DFT results

PET-OMat-S (machine-learned potential) gives BiC3LuN6 (space group R3) (biaxial ε∥ = +1%, (0001) plane) a volume of 16.8 Å³/atom.
r²SCAN gives InS2Se2Ta2 (space group Cc) (71% unlike-species pairs, Cc ordering) a volume of 24.3 Å³/atom.
PBEsol gives Fe4IrTi (space group F-43m) (under uniaxial strain of +1.2% in the [001] direction) a volume of 11.9 Å³/atom.
r2SCAN+rVV10 gives bcc Sr a volume of 54.8 Å³/atom. As measured, Sr (Fm-3m) has a volume of 56.32 Å³/atom (diffraction).
r2SCAN+D3(BJ) predicts that C8H6Se2 (space group P2_1/c) (pressure: 6 GPa) has a volume of 9.6 Å³/atom.
PET-OMat-S (machine-learned potential) predicts that CdHgSe3TeZn2 (space group Cc) has a volume of 28.4 Å³/atom.
PET-MAD-S 1.6 (machine-learned potential) gives C2N2NbTi3 (space group R-3m) (pressure: 9 GPa) a volume of 9.8 Å³/atom.
LDA gives AgAlNiTi (space group F-43m) a volume of 13.6 Å³/atom.
PET-OMat-S (machine-learned potential) predicts that C8HfMo2TaZr4 (space group C2/m) (biaxial ε∥ = +1%, (001) plane) has a volume of 12.1 Å³/atom.
PBEsol gives F6NiTa (space group I4/mmm) a volume of 16.3 Å³/atom.
rVV10 gives IOSc (space group C2/m) (biaxial ε∥ = -2%, (100) plane) a volume of 22.1 Å³/atom.
r²SCAN predicts that Ti3Co4 (space group I4/mmm) has a volume of 13.2 Å³/atom.
r²SCAN predicts that F2OTi (space group P4/mmm) has a volume of 14.0 Å³/atom.
r²SCAN predicts that C4NbSiTi2 (space group P3m1) has a volume of 12.7 Å³/atom.
PET-OMat-S (machine-learned potential) gives AlInP2 (space group P3m1) a volume of 23.5 Å³/atom.
PBEsol gives In4NAs3 (space group P3m1) (+2% uniaxial strain along [0001]) a volume of 25.0 Å³/atom.
r²SCAN predicts that Ba2IrO6Sc (space group I4/mmm) has a volume of 13.6 Å³/atom.
PBEsol gives Na4ZnP2 (space group R-3m) a volume of 24.7 Å³/atom.
SevenNet-l3i5 (machine-learned potential) predicts that Ca2ZnO3 (space group P-3m1) has a volume of 12.7 Å³/atom.
PBEsol predicts that Ag2CuK2PdS4 (space group Cm) (remark: doubtful: the cell's symmetry or starting geometry may have kept it from a lower structure) has a volume of 19.6 Å³/atom.
PBEsol gives As2In3P (space group Imm2) a volume of 27.3 Å³/atom.
r²SCAN predicts that Cu9Pd2Pt (space group P4/mmm) has a volume of 12.5 Å³/atom.
HSE06 gives InAl5As4P2 (space group P3m1) a volume of 22.9 Å³/atom.
MACE-MPA-0 (machine-learned potential) predicts that austenite (Fe) (under uniaxial strain of -1% in the [110] direction) has a volume of 10.2 Å³/atom. Experimentally, unstrained Fe (Fm-3m) has a volume of 11.58 Å³/atom (diffraction).
HSE06 gives C2SiSnTi4 (space group P-6m2) (under uniaxial strain of -0.5% in the [11-20] direction) a volume of 13.6 Å³/atom.
HSE06 gives MgPb2Se4Zn (space group Pm) a volume of 31.3 Å³/atom.
r2SCAN+rVV10 predicts that C18H16S2 (space group P2_1/c) has a volume of 9.7 Å³/atom. When C18H16S2 (P21/c) is measured, the volume is 10.58 Å³/atom (300 K, diffraction).
HSEsol gives Pd2Si2Sr (space group P4/nmm) a volume of 18.0 Å³/atom.
r²SCAN predicts that cementite-type CCr3 has a volume of 9.6 Å³/atom.
HSE06 gives HfIr3 (space group Pm-3m) a volume of 15.2 Å³/atom. Experiment gives it a volume of 15.13 Å³/atom (diffraction).
PBEsol predicts that NiPtTa (space group C2/m) (biaxial ε∥ = +3%, (001) plane) has a volume of 14.9 Å³/atom.
PET-OMat-S (machine-learned potential) predicts that Fe2In2SbTe3 (space group Imm2) has a volume of 25.8 Å³/atom.